- Li2Mn3TiO8 (C2/m): r2SCAN+U formation enthalpy -2.4 eV/atom
- monoclinic Zr2MoO6 (C2/m, monoclinic): DFT-r2SCAN formation enthalpy -3.1 eV/atom
- monoclinic Mg2AsF (P21/m, monoclinic): DFT-r2SCAN formation enthalpy -1.8 eV/atom
- monoclinic BiSb3S6 (P21/m, monoclinic): r2SCAN+rVV10 formation enthalpy -0.3 eV/atom
- orthorhombic CsTe4 (Pbcm, orthorhombic): r2SCAN+rVV10 formation enthalpy -0.5 eV/atom
- orthorhombic lead hexafluorozirconate (Cmme, orthorhombic): DFT-r2SCAN formation enthalpy -3.5 eV/atom
- monoclinic Li3FeCr2O6 (C2/m, monoclinic): r2SCAN+U formation enthalpy -2.2 eV/atom
- tetragonal CoPdP (P4/nmm, tetragonal): DFT-r2SCAN formation enthalpy -0.5 eV/atom
- cubic Zr3Pd4Bi4 (P-43m, cubic): DFT-r2SCAN formation enthalpy -0.6 eV/atom
- Sc4H7 (P-43m): DFT-r2SCAN formation enthalpy -0.7 eV/atom
- orthorhombic CaYNi (Cmcm, orthorhombic): DFT-r2SCAN formation enthalpy -0.2 eV/atom
- body-centered cubic sulphur hexafluoride: r2SCAN+rVV10 formation enthalpy -1.9 eV/atom
- monoclinic Li2Ga7 (Cm, monoclinic): DFT-r2SCAN formation enthalpy -0.2 eV/atom
- orthorhombic iron monouranate (Pbcn, orthorhombic): DFT-r2SCAN formation enthalpy -2.7 eV/atom [expt.: formation enthalpy = -1600 kJ/mol (powder, oxide melt solution calorimetry)]
- Th6Mn23-type Lu6Fe23: DFT-r2SCAN formation enthalpy -0.1 eV/atom
- tetragonal PrRuGe (P4/nmm, tetragonal): DFT-r2SCAN formation enthalpy -0.7 eV/atom
- cubic Fe13Ge3 (Pm-3m, cubic): DFT-r2SCAN formation enthalpy 0.0 eV/atom
- BaMg2S3 (Cmcm): DFT-r2SCAN formation enthalpy -1.7 eV/atom
- 6H-BaTcO3 (P63/mmc, hexagonal): DFT-r2SCAN formation enthalpy -2.4 eV/atom
- tetragonal Si2BP (P-4m2, tetragonal): DFT-r2SCAN formation enthalpy -0.2 eV/atom
- hexagonal phosphorus(V) fluoride (P63/mmc, hexagonal): rev-vdW-DF2 formation enthalpy -2.6 eV/atom
- Ca2Pd4Ge3 (Cmce): DFT-r2SCAN formation enthalpy -0.7 eV/atom
- zinc orthosilicate-II: DFT-r2SCAN formation enthalpy -2.2 eV/atom [expt.: Zn2SiO4 (R-3): formation enthalpy = -1636.7 kJ/mol, or -2.4233 eV/atom (298 K)]
- K2SO4 (Pnma): DFT-r2SCAN formation enthalpy -2.0 eV/atom [expt.: formation enthalpy = -1437.8 kJ/mol (arcanite, 298 K)]
- orthorhombic Ag2SiTe3 (Imm2, orthorhombic): r2SCAN+rVV10 formation enthalpy 0.0 eV/atom
- monoclinic ferrous titanate (Cc, monoclinic): r2SCAN+U formation enthalpy -2.6 eV/atom [expt.: FeTiO3 (ilmenite, R-3): formation enthalpy = -2.5523 eV/atom (298 K)]
- SrH2 (Fm-3m): DFT-r2SCAN formation enthalpy -0.6 eV/atom [expt.: SrH2 (distorted PbCl2 type, Pnma): formation enthalpy = -42.3 kcal/mol, or -0.611 eV/atom]
- trigonal CrTa2S6 (P-31m, trigonal): DFT-r2SCAN formation enthalpy -1.0 eV/atom
- triclinic Li7TaO6 (P1, triclinic): DFT-r2SCAN formation enthalpy -2.4 eV/atom
- orthorhombic ordered Sc0.25Al0.75N (Amm2, orthorhombic): DFT-r2SCAN formation enthalpy -1.6 eV/atom
- dolomite CaMg(CO3)2 (R-3): DFT-r2SCAN formation enthalpy -2.3 eV/atom [expt.: formation enthalpy = -2326.3 kJ/mol (dolomite, 298 K)]
- wolframite-type ScNbO4 (P2/c): DFT-r2SCAN formation enthalpy -3.4 eV/atom